DFT results

TaGeSb, (100) thin film, about 7 Å thick (on the ordered crystal's own axes), with Nb for the outermost Ta | GGA-PBEsol | E_vac − E_F: 4.34 eV
Cs4KCuBi2 [R-3m] | PET-OMat-S (machine-learned potential) | elastic stiffness coefficient c44: 3.55 GPa | highest Γ-point phonon frequency of the simulation cell: 189.3 cm-1 | mixing energy relative to Cs5CuBi2 and K5CuBi2 in the R-3m structure: 23.82 meV per atom | Hill-averaged Poisson ratio: 0.357 | polycrystalline longitudinal sound velocity: 1.820 km s⁻¹ | isotropic aggregate V_S: 0.858 km s⁻¹
Sr2Au4AgGa3 [C222], neutral antisite Ag on the Ga sublattice (AgGa) (4-fold site), 30-atom cell, from the pure elements | GGA-PBEsol | formation energy E_f: 0.42 eV
Hf4MoGe3 [C2/c] | r2SCAN meta-GGA | lattice parameter a: 11.67 angstrom | unit-cell parameter b: 10.41 angstrom | c lattice constant: 5.276 angstrom
Ag2AuVSe4 [P-42m] | TPSSh (remark: doubtful: it includes the strain energy of another functional's geometry) | mixing energy relative to Au3VSe4 and Ag3VSe4 in the P-43m structure: -2.578 meV per atom
(100) Nb3Si2 surface [P4/mbm], 16.8 Å film | r2SCAN meta-GGA | E_vac − E_F: 4.27 eV
Cu2ZrSTe2 [C2/m] | HSE06 hybrid DFT | separation of the closest pair of atoms: 2.325 angstrom
(110) Ti4CO surface [I4_1md], 4.9 Å film | SOGGA | density of states within about 0.2 eV of the Fermi energy: 1.337 states/eV per atom
Pd5Ag [Cmmm], (010) surface, 17.6 Å film | r2SCAN+D3(BJ)-ATM+SOC (remark: doubtful) | density of states within about 0.2 eV of the Fermi energy: 1.345 states/eV per atom
HfSnS4 [P3m1] | HISS | calculated max. energy gap near E_F: 2.326 eV | calculated energy gap between occupied and unoccupied states: 2.326 eV
ordered Ba0.5Sr0.25Ca0.25Se [P2/m], As-on-Se substitution (AsSe) (next to 3 Ba, 2 Ca and 1 Sr), 1 in 24 | r2SCAN meta-GGA | calculated max. energy gap near E_F: 1.307 eV | calculated energy gap between occupied and unoccupied states: 0.543 eV
InSbSTe2 [Pm], isolated sheet, 2 layers | MS-PBEl | calculated direct band gap: 0.469 eV
(100) CaNiPN surface [P4/nmm], 5.4 Å film | r2SCAN meta-GGA | surface energy γ: 1.40 J/m2
Mg3Y3PdGa2 [P31m], neutral Y interstitial, 27-atom cell | r2SCAN+SOC (remark: doubtful: a label or description may not fit the structure that was computed) | density of states within about 0.4 eV of the Fermi energy: 0.502 states/eV per atom
Heusler NbRu2Al, Co-on-Ru substitution (CoRu), 1 in 16 | DFT-LDA (remark: doubtful: it includes the strain energy of another functional's geometry) | ΔE_sub: 0.68 eV
GaAlPAs [P3m1], Si substituting for P, 1 in 9 | GGA-PBEsol (remark: doubtful) | ΔE_sub: 2.07 eV
K3H2F [P-3m1] | GGA-PBEsol | bulk modulus B_0: 19 GPa
(100) BaScAu surface [P4/nmm], 12.0 Å film | MACE-MPA-0 (machine-learned potential) | surface energy γ: 0.55 J/m2
Ta3Re3S11Cl [P-1], far pair | rMS-RPBEl | density of states within about 0.4 eV of the Fermi energy: 0.260 states/eV per atom
Ba3VO5 [I4/mcm] | r2SCAN+D3(BJ) | calculated max. energy gap near E_F: 1.827 eV | calculated energy gap between occupied and unoccupied states: 0.371 eV
EuCo2P2 [I4/mmm] | GGA-PBEsol | lattice parameter a: 3.805 angstrom | c lattice constant: 9.664 angstrom | calculated density: 7.873 g/cc | mean distance to the closest neighbouring atom: 2.368 angstrom | separation of the closest pair of atoms: 2.215 angstrom; vs measured: a = 3.76, c = 11.337 Å (ThCr2Si2-type tetragonal, 300 K, powder XRD)
MgLa2HfO6, (11-20) thin film, about 11 Å thick, with Se for the outermost O | SG4 | electron affinity χ: 3.92 eV
Ag2HgSnS3Te [Cm] | SevenNet-l3i5+D3(BJ) (machine-learned potential) (remark: without LO-TO splitting) | highest Γ-point phonon frequency: 320 cm-1
Mn3Fe2Ge3 [P6_3/mcm] | MACE-MPA-0 (machine-learned potential) | bulk modulus B_0: 103 GPa